Calculated properties

Crystal, Space group, System, Functional, Result, expt.
CsRbSe, P4/mmm, 4 + 4 superlattice, GGA-PBEsol, density 3.677 g/cm³; mean distance to the nearest neighbour 3.514 Å; lattice constant a 5.743 Å; lattice constant c 32.56 Å; mean distance from Rb to its 4 nearest neighbours 3.473 Å; mean distance from Cs to its 4 nearest neighbours 3.568 Å, -
W2ReMoSe8, P-6m2, 1 + 1 superlattice, PBE+D3(BJ), density 9.040 g/cm³; mean distance to the nearest neighbour 2.529 Å; lattice constant a 3.271 Å; lattice constant c 25.40 Å; mean distance from Mo to its 6 nearest neighbours 2.525 Å; mean distance from Re to its 6 nearest neighbours 2.523 Å, -
Na2GeO3, Cmc21, -, LDA, density 3.494 g/cm³; mean distance to the nearest neighbour 1.908 Å; lattice constant a 10.74 Å; lattice constant b 6.154 Å; lattice constant c 4.793 Å; mean distance from Ge to its 4 nearest neighbours 1.765 Å, "density = 3.31 g/cm³ (orthorhombic), a = 10.845, b = 6.224, c = 4.918 Å (diffraction, on the paper's own axes)"
BaSrTiRuO6, P4mm, 1 + 1 superlattice, GGA-PBE, density 6.149 g/cm³; mean distance to the nearest neighbour 2.137 Å; lattice constant a 3.972 Å; lattice constant c 8.044 Å; mean distance from Sr to its 12 nearest neighbours 2.786 Å; mean distance from Ba to its 12 nearest neighbours 2.855 Å, -
ZnAlPS, R3m, -, GGA-PBEsol, density 3.253 g/cm³; mean distance to the nearest neighbour 2.315 Å; lattice constant a 3.834 Å; lattice constant c 18.69 Å; mean distance from Al to its 4 nearest neighbours 2.332 Å, -
InGaAl2As3Sb, P1, 1 + 1 superlattice, GGA-PBEsol, density 4.758 g/cm³; mean distance to the nearest neighbour 2.503 Å; lattice constant a 5.891 Å; lattice constant b 5.891 Å; lattice constant c 7.189 Å; mean distance from Ga to its 4 nearest neighbours 2.518 Å, -
zinc-blende GaAs, F-43m, -, GGA-PBEsol, density 5.295 g/cm³; mean distance to the nearest neighbour 2.451 Å; lattice constant a 5.661 Å; mean distance from As to its 4 nearest neighbours 2.451 Å, "density = 5.31 g/cm³ (zincblende, 300 K), a = 5.654 Å (zinc blende, 300 K)"
Na2Mg2SbAs, Pmma, 1 + 1 superlattice, GGA-PBEsol, density 3.236 g/cm³; mean distance to the nearest neighbour 2.848 Å; lattice constant a 6.375 Å; lattice constant b 6.350 Å; lattice constant c 7.385 Å; mean distance from As to its 9 nearest neighbours 3.036 Å, -
ZrTiSe4, P-3m1, -, PBE+D3(BJ), density 5.631 g/cm³; mean distance to the nearest neighbour 2.616 Å; lattice constant a 3.615 Å; lattice constant c 11.85 Å; mean distance from Se to its 3 nearest neighbours 2.616 Å, -
PdPtGeSi, Pm, 1 + 1 superlattice, GGA-PBEsol, density 10.86 g/cm³; mean distance to the nearest neighbour 2.458 Å; lattice constant a 5.682 Å; lattice constant b 3.576 Å; lattice constant c 6.052 Å; β of the conventional cell 90.13 °, -
wurtzite MgSe, -, -, GGA-PBEsol, density 3.279 g/cm³; mean distance to the nearest neighbour 2.569 Å; lattice constant a 4.220 Å; lattice constant c 6.783 Å; mean distance from Mg to its 4 nearest neighbours 2.571 Å, "a = 4.145, c = 6.723 Å (hexagonal); MgSe (rock salt, Fm-3m): density = 4.21 g/cm³"
K2CdPbPSb, Pc, 2 + 2 superlattice, GGA-PBE, density 4.221 g/cm³; mean distance to the nearest neighbour 2.969 Å; lattice constant a 11.84 Å; lattice constant b 9.211 Å; lattice constant c 7.944 Å; β of the conventional cell 90.16 °, -